Q: What does LDA give for the Ni_{Co} defect (4-fold site) in cubic Co3S4 (Fd-3m) (x_Ni = 8.33%)?
A: The DOS within ~0.4 eV of EF is 0.549 states/eV per atom.

Task: estimate the HSE06@PBE result for a sheet of monoclinic PtSnS4 (P2/m) (thickness of 2 layers).
Answer: electron affinity 4.63 eV

Task: estimate the r²SCAN result for monoclinic BaTeO3(001) (P21/m) (d_slab = 20.3 Å).
Answer: computed min. direct gap 3.112 eV
As measured, bulk BaTeO3 (P21/m) has a smallest direct gap of 3.8 eV (powder, diffuse reflectance).

Task: estimate the LDA result for tetragonal NbTaMgO6(101) (P-421m) (d_slab = 8.4 Å).
Answer: VBM depth below vacuum 8.03 eV

Task: estimate the HSE result for the Bi_{Sn} defect (site 1 of 2) in orthorhombic Sn2GeSiO8 (Cmm2) (1 of 8 replaced).
Answer: computed highest occupied to lowest unoccupied eigenvalue gap 0.418 eV and maximum local spin moment 0.143 μB

Task: estimate the LDA result for zinc-blende GaAs (F-43m).
Answer: computed energy band gap 0.43 eV
In experiments on it, the band gap is 1.4 eV (zincblende).

Task: estimate the GGA-PBE result for monoclinic NiZrHfP (P21/m).
Answer: closest atom–atom distance 2.306 angstrom

Q: What does AM05 give for a neutral N interstitial in rock-salt ZrN (Fm-3m) (32-atom cell)?
A: The DOS within ~0.4 eV of EF is 0.330 states/eV per atom.